Compound, Space group, Case, Theory, Theoretical lowest direct bandgap [eV], measured
tetragonal C3Si, "P-4m2, no. 115", (001) plane strained biaxially by +3%, HSE06, 2.658, -
rhombohedral ordered CdS0.8Se0.2, "R3m, no. 160", -, PW91, 0.763, -
monoclinic Ag6I2STe, "C2, no. 5", -, revPBE, 0.616, -
rock-salt GeTe, -, -, PBE0, 0.958, -
Sc4Al3N7, R-3m, "-4.5% biaxial strain in the (0001) plane, other dimensions held", LDA, 1.156, -
cubic H6Mg2Os, "Fm-3m, no. 225", "(111) plane strained biaxially by +3%, remaining dimensions unchanged", PBE, 3.283, -
orthorhombic ordered Si0.5Ge0.5, "Pmma, no. 51", -, HSE06, 1.016, -
57R-CSi, "R3m, no. 160", -, r²SCAN, 3.376, "CSi (3C, F-43m): smallest direct gap = 6.0 eV (298 K)"
orthorhombic BaO3Ti, -, "(010) plane strained biaxially by -4.5%, remaining dimensions unchanged", GW (G0W0 from PBE), 4.027, "unstrained BaO3Ti (tetragonal, P4mm): smallest direct gap = 3.13 eV (single crystal, 298 K, from k^2 extrapolation, optical absorption edge)"
hexagonal MgO6Sc2Si, "P-6m2, no. 187", -, vdW-DF-C09, 1.946, -
tetragonal O6PbSrZr2, "P4/mmm, no. 123", at a pressure of 3 GPa, PBE, 3.133, -
hexagonal STeW, "P-6m2, no. 187", at a pressure of 6 GPa, r²SCAN+rVV10, 0.512, -
Li2SiO3, Cmc21, -, r²SCAN+rVV10, 6.359, -
monoclinic As3Ga3In2P2, "Cm, no. 8", (010) plane strained biaxially by +1%, HSE06@PBE, 1.030, -
vacancy-ordered double perovskite Cs2TeCl6, Fm-3m, -, RPBE+D3(BJ), 2.904, -
orthorhombic BaHfO6PbZr, "Pmmm, no. 47", -, BLYP, 3.675, -
α-B, R-3m, -1.6% biaxial strain in the (10-10) plane, GW (G0W0 from PBE), 2.234, "B (amorphous): smallest direct gap = 1.38 eV (film, from spectral dependence of imaginary permittivity, optical constants)"
tetragonal Al3GaP2Sb2, "P-4m2, no. 115", -, PBE, 0.787, -
cubic O6Pb2SnTi, "Fm-3m, no. 225", (001) plane strained biaxially by -0.75%, r²SCAN0, 5.282, -
rhombohedral Bi2GeTe4, "R-3m, no. 166", (0001) plane strained biaxially by -3%, r²SCAN+rVV10, 0.954, unstrained Bi2GeTe4 (R-3m): band gap = 0.18 eV
trigonal GaSSeTl, "P3m1, no. 156", -, PBE+D3(BJ), 0.263, -
tetragonal Ge2MgO4Sn, "I4mm, no. 107", -, HSE06, 2.155, -
Rb2Li2AsBr, R3m, -, HSEsol, 0.934, -
β-cristobalite O2Si, "Fd-3m, no. 227", [111] axis strained uniaxially by +1.2%, HSE06@PBE, 7.115, "unstrained O2Si (P42/mnm): optical gap = 8.75 eV (single crystal, 290 K, optical absorption threshold)"
tetragonal HfSe8TiZr2, "P-4m2, no. 115", -, HSE06, 0.922, -
orthorhombic O8SiTi3, "Cmmm, no. 65", sheared by +3.6% between the [010] and [100] axes, HSE06, 3.151, -
tetragonal NaNbO3, P4/mbm, -1% biaxial strain in the (100) plane, PBEsol, 2.018, "unstrained NaNbO3 (Pbcm): smallest direct gap = 4.45 eV (295 K, spectroscopic ellipsometry)"
monoclinic InKP2S7, "C2, no. 5", -, optB88-vdW, 1.833, -
rhombohedral ordered AlSe0.5S0.5, "R3m, no. 160", -, LDA, 2.306, -
trigonal Al2InO6Sc, "P-3m1, no. 164", [11-20] axis strained uniaxially by +2%, HSE06, 4.739, -
ordered Hf0.75Zr0.25Se2, -, "atomically thin sheet, under an in-plane biaxial strain of +0.75%", PBE0@PBE, 2.177, -
trigonal CdHgSe3Zn, "P3m1, no. 156", at the lattice parameters of CdHgZnS3, r²SCAN+D3(BJ), 0.677, -